First-principles data

Formula	Symmetry	lab value	Theory	Remark	Result
HoOCl	Pmmn, No. 59	-	HSE06 hybrid DFT	4f levels left out	calculated minimum direct band gap 6.53 eV
Ni6U2O11	I4/mmm, No. 139	-	r²SCAN+U	-	largest atomic magnetic moment 1.66 Bohr magnetons; magnetisation μ0M 0.00 T; FM stabilisation energy against the most favourable competing order -64.4 meV per magnetic atom
LiBaBi	P213, No. 198	-	r2SCAN meta-GGA	-	magnetic moment 0.0 μB/atom
Na4GeO4	P-1, No. 2	-	r2SCAN meta-GGA	-	magnetic moment 0.0 μB/atom
Cu4Fe5O9	Pm, No. 6	-	r²SCAN+U	-	enthalpy of formation -1.3 eV/atom
Sc2Ni2Sn	P4/mbm	volume = 17.00 Å³/atom (diffraction)	DFT (PBE)	-	cell volume per atom 17 Å³/atom
Cr2TiO6	C2/c, No. 15	-	DFT (PBE)	-	enthalpy of formation -2.2 eV/atom
Y2B7C	Pmc21, No. 26	-	r2SCAN meta-GGA	-	cell volume per atom 10 Å³/atom
Ta4RuC3	R-3m	-	r2SCAN meta-GGA	-	enthalpy of formation -0.6 eV/atom
PdCl2	C2/c, No. 15	PdCl2 (Pnnm): volume = 23.33 Å³/atom (diffraction)	HSE06+D3	-	cell volume per atom 23 Å³/atom
KSr2Au3Bi3	P63/mcm, No. 193	-	r2SCAN meta-GGA	-	mass density 8.47 g/cc; decomposition energy (negative if stable) 8 meV/atom; cohesive energy 3.08 eV/atom; N(EF) 0.16 per eV per atom
Cs2HgSn	P3121, No. 152	-	HSE06 hybrid DFT	-	calculated VBM–CBM gap 0.9 eV